crystal  symmetry  system  experiment  method  remark  ω_max(Γ) [cm-1]
orthorhombic BiGaS₄  Cmmm  -  -  WC  without LO-TO splitting  293
tetragonal Ni₁₂Pt₃Co  P4/mmm  -  -  PET-OMat-S (machine-learned potential)  without LO-TO splitting  267
Ba2CaB2O6  R-3m  -  -  MACE-MPA-0+D3(BJ) (machine-learned potential)  without LO-TO splitting  1177
SiS2  P21/c  -  SiS2 (bulk chain structure of edge-sharing tetrahedra, Ibam): highest zone-centre phonon = 630 cm⁻¹ (Raman)  rVV10  without LO-TO splitting  598
trigonal Nb₂PbS₆  P3̄1m  -  -  SevenNet-l3i5 (machine-learned potential)  without LO-TO splitting  352
tetragonal Zn₄Lu  I4/mmm  -  -  DFT-PBEsol  without LO-TO splitting  269
orthorhombic Hf₂CuBiN₄  Cmcm  -  -  PET-OMat-S (machine-learned potential)  without LO-TO splitting  793
rhombohedral CaGeTe₂O₈  R3̄m  -  -  MACE-MPA-0 (machine-learned potential)  without LO-TO splitting  901
monoclinic Zn₃Ni₂Hf₂  C2/m  -  -  MACE-MPA-0 (machine-learned potential)  without LO-TO splitting  238
triclinic Os₉O₁₀  P1̄  -  -  DFT-PBEsol  without LO-TO splitting  721
monoclinic ordered Ga₀.₈Al₀.₂Sb  Cm  -  -  DFT-PBEsol  doubtful: it relaxed to a cell whose proportions differ from the given one's by over 8%; without LO-TO splitting  322
trigonal LuCaNaF₆  P3  -  -  DFT-PBEsol  without LO-TO splitting  432
tetragonal Ni₂RuTi₂Si₅  P4/mmm  -  -  DFT-PBEsol  without LO-TO splitting  431
monoclinic Ag₅Lu  C2/m  -  -  SevenNet-0 (machine-learned potential)  without LO-TO splitting  137
tetragonal MoNb₄Hf₄  I4/mmm  -  -  PET-OMat-S (machine-learned potential)  without LO-TO splitting  200
Fe3CoSi4  R3  -  -  MACE-MPA-0 (machine-learned potential)  without LO-TO splitting  394
BaZr4O9  Pmmn  -  -  CHGNet 0.3.0 (machine-learned potential)  without LO-TO splitting  817
tetragonal TiCdN₂  I4̄2d  -  -  MACE-MPA-0 (machine-learned potential)  without LO-TO splitting  747
CaYPt2Ga  Imm2  -  -  DFT-HSE06  without LO-TO splitting  216
tetragonal CoNaC₄O₄  I4̄m2  -  -  PET-OMat-S (machine-learned potential)  without LO-TO splitting  1993
orthorhombic Ga₃V₂Ti  Cmmm  -  -  DFT-PBEsol  without LO-TO splitting  314
rhombohedral Ag₂Rh₃  R3̄m  -  -  SevenNet-l3i5 (machine-learned potential)  without LO-TO splitting  235
rutile GeO2  P42/mnm  +0.5% uniaxial strain along [100]  unstrained GeO2 (rutile, P42/mnm): highest zone-centre phonon = 870 cm⁻¹ (single crystal, B2g, Raman)  DFT-PBEsol  without LO-TO splitting  815
monoclinic C₁₈H₁₉Br₂FeN₆O₃S₂  Cc  -  -  rVV10  without LO-TO splitting  3484
BaHgP  P63/mmc  -  -  PET-OMat-S (machine-learned potential)  doubtful: it relaxed to a cell whose proportions differ from the given one's by over 8%; without LO-TO splitting  155
orthorhombic Nb₃SbC  Cmcm  -  -  PET-OMat-S (machine-learned potential)  without LO-TO splitting  658
hcp Ru  P63/mmc  -  -  DFT-r2SCAN  without LO-TO splitting  259
rhombohedral Cu₃AuMg₂  R3̄m  -  -  PET-OMat-S (machine-learned potential)  without LO-TO splitting  291
trigonal Ga₃Au₄P₃  P3m1  -  -  DFT-PBEsol  without LO-TO splitting  217
cubic AuFe₄Ta  F4̄3m  -  -  DFT-HSE06  doubtful; without LO-TO splitting  417
monoclinic GdSbSO₂  Cm  -  -  SevenNet-l3i5 (machine-learned potential)  without LO-TO splitting  517
tetragonal CuPt₂Co  P4/mmm  -  -  SevenNet-0 (machine-learned potential)  without LO-TO splitting  191